Simulation summary

Q: What does vdW-DF-C09 give for a P-on-Se substitution in Pb$_3$SSe$_2$ [I4/mmm, #139] (1/10 substitution)?
A: The calculated maximum bandgap in the neighbourhood of the Fermi energy is 0.315 eV and the calculated ε(lowest unoccupied) − ε(highest occupied) is 0.000 eV.

Q: What does PBE0 give for a Se-on-Cl substitution in muriate of potash (KCl) [Immm, #71] ((110)-oriented, in-plane biaxial strain of -1%, 1 of 16 sites doped)?
A: The calculated maximum bandgap in the neighbourhood of the Fermi energy is 3.267 eV, the calculated ε(lowest unoccupied) − ε(highest occupied) is 2.482 eV, the total magnetization of the cell is 1 Bohr magnetons and the maximum atom-resolved spin moment is 0.518 Bohr magnetons.
As measured, undoped KCl (NaCl type, Fm-3m) has a band gap of 8.5 eV.

Task: estimate the PBE+D3(BJ) result for an In-on-Mo substitution (site 3 of 3) in WMo$_3$S$_8$ [Pmm2, #25] (1/6 substitution).
Answer: calculated maximum bandgap in the neighbourhood of the Fermi energy 0.267 eV and calculated ε(lowest unoccupied) − ε(highest occupied) 0.000 eV

Task: estimate the PBE0 result for a neutral Se monovacancy (next to 3 W) in WMoSe$_4$ [P$\bar{6}$m2, #187] (supercell of 24 atoms).
Answer: calculated maximum bandgap in the neighbourhood of the Fermi energy 1.799 eV and calculated ε(lowest unoccupied) − ε(highest occupied) 1.799 eV
In the lab, Mo0.5W0.5Se2 (monolayer, P63/mmc) shows an optical gap of 1.57 eV (monolayer, 300 K, photoluminescence).

Q: What does HSE06@PBE give for a neutral Se vacancy (site 4 of 4) in Cd3SSe2 [Cm] (24-atom cell)?
A: The calculated maximum bandgap in the neighbourhood of the Fermi energy is 1.972 eV and the calculated ε(lowest unoccupied) − ε(highest occupied) is 1.972 eV.

Q: What does DFT (PBE) give for neutral interstitial Li in GaAl$_5$Sb$_6$ [P3m1, #156] (supercell of 36 atoms)?
A: The calculated maximum bandgap in the neighbourhood of the Fermi energy is 0.570 eV and the calculated ε(lowest unoccupied) − ε(highest occupied) is 0.000 eV.

Task: estimate the PBE0 result for Ga substituting for Sn in ZrSnSe4 [P-3m1] (1 in 4).
Answer: calculated maximum bandgap in the neighbourhood of the Fermi energy 0.795 eV and calculated ε(lowest unoccupied) − ε(highest occupied) 0.000 eV

Q: What does DFT (PBE) give for an As-on-S substitution (site 1 of 4) in InGaSSe [P3m1, #156] (8.33% As substitution)?
A: The calculated maximum bandgap in the neighbourhood of the Fermi energy is 0.213 eV and the calculated ε(lowest unoccupied) − ε(highest occupied) is 0.000 eV.